Simulation summary

Formula	Space group	System	Theory	Remark	Result	measured
rock-salt PbSe	Fm-3m, No. 225	-	PBEsol	-	volume 28 Å³ per atom	volume = 28.45 Å³/atom (120 K, diffraction)
OS<sub>3</sub>Zn<sub>4</sub>	P3m1, No. 156	ε<sub>biax</sub> = +2% in the (0001) plane, all other strains zero	PBEsol	-	mean distance to the nearest neighbour 2.207 Å; shortest distance from Zn to its first shell of neighbours 1.960 Å; longest distance from Zn to its first shell of neighbours 2.341 Å	-
MoNbPt<sub>4</sub>Si<sub>6</sub>	Pm, No. 6	-	PBEsol	-	volume 15 Å³ per atom	-
zinc-blende MgSe	-	-	PBE	doubtful; without LO-TO splitting	highest zone-center phonon frequency 262 cm⁻¹	-
Br<sub>4</sub>Hf	P-43m, No. 215	-	LDA	-	volume 33 Å³ per atom	-
O<sub>12</sub>Sn<sub>3</sub>Sr<sub>4</sub>Zr	Pmmm, No. 47	under 2 GPa	PBE	doubtful	hole mass (harmonic mean over directions) 1.126 m_e	-
AlAsIn<sub>3</sub>P<sub>3</sub>	Aem2, No. 39	+1% axial strain along [010] at fixed cross-section	PBEsol	-	mean electron effective mass 0.07 electron masses	-
MgAl	R-3m	+1.5% uniaxial strain along [1-100]	PBE	-	volume 20 Å³ per atom	-
Al<sub>2</sub>Ga<sub>4</sub>N<sub>3</sub>P<sub>3</sub>	Pm, No. 6	-	SCAN	-	calculated band gap 0.0 eV	-
GeO<sub>6</sub>SnZn<sub>2</sub>	R3, No. 146	biaxial ε<sub>∥</sub> = -1.5%, (0001) plane	PBE	-	energy relative to the unstrained cell 6.094 meV/atom; mean in-plane stress, positive in tension -5.824 GPa	-
Ba<sub>2</sub>O<sub>6</sub>SnTi	Fm-3m, No. 225	-	LAK	-	volume 14 Å³ per atom	-
CoSb<sub>2</sub>Ti<sub>5</sub>	I4/mcm, No. 140	-	r2SCAN+rVV10	-	calculated band gap 0.0 eV	-
Ba<sub>2</sub>O<sub>4</sub>Sn	I4/mmm, No. 139	in the Ba<sub>2</sub>PbO<sub>4</sub> lattice	PBE	-	calculated band gap 2.0 eV	-
AlGaN<sub>3</sub>Y	P2<sub>1</sub>, No. 4	-	PET-MAD-S 1.6 (machine-learned potential)	-	energy relative to the Cm order with 57% unlike pairs -2.188 meV/atom	-
Al<sub>3</sub>IrRh<sub>2</sub>	C2/m, No. 12	-	PBEsol	-	shortest distance from Rh to its first shell of neighbours 2.565 Å; longest distance from Rh to its first shell of neighbours 2.585 Å	-
Tl3AsS3	R3m	+1% biaxial strain in the (11-20) plane	rSCAN	-	mean electron effective mass 0.35 electron masses	-
AlBN<sub>2</sub>	P3m1, No. 156	biaxial ε<sub>∥</sub> = +1.5%, (0001) plane	PBEsol	-	mean electron effective mass 0.89 electron masses	-
AlGa<sub>2</sub>N<sub>3</sub>	P3m1, No. 156	under 3 GPa	PET-OMat-S (machine-learned potential)	-	volume 11 Å³ per atom	-
NbSSe	P3m1, No. 156	in the MoSSe lattice	r²SCAN	doubtful	density of states within about 0.4 eV of the Fermi level 0.704 states/eV per atom	-
A15 Ti3Ir	Pm-3n	-2.4% uniaxial strain along [111]	PBE	-	lattice constant a 5.018 Å; density 8.835 g/cm³; mean distance to the nearest neighbour 2.569 Å; shortest distance from Ti to its first shell of neighbours 2.511 Å; longest distance from Ti to its first shell of neighbours 3.116 Å; mean transverse strain 1.236 %	unstrained Ti3Ir (A15, Pm-3n): a = 5.012 Å
Ba<sub>2</sub>CaMoO<sub>6</sub>	Fm-3m, No. 225	-	PET-OMat-S (machine-learned potential)	-	volume 15 Å³ per atom	volume = 14.71 Å³/atom (diffraction)
CoKO<sub>2</sub>	Cmme, No. 67	ε<sub>biax</sub> = +2% in the (110) plane, all other strains zero	PBEsol	-	net magnetic moment 0.0 μB per atom	-
ordered CdS<sub>0.5</sub>Se<sub>0.5</sub>	I2<sub>1</sub>2<sub>1</sub>2<sub>1</sub>, No. 24	biaxial ε<sub>∥</sub> = +2%, (001) plane	PET-OMat-S (machine-learned potential)	-	energy relative to the unstrained cell 2.982 meV/atom; mean in-plane stress, positive in tension 0.862 GPa	-
cubic Laves phase Be<sub>2</sub>Ta	-	under 12 GPa	r²SCAN	-	volume 11 Å³ per atom	-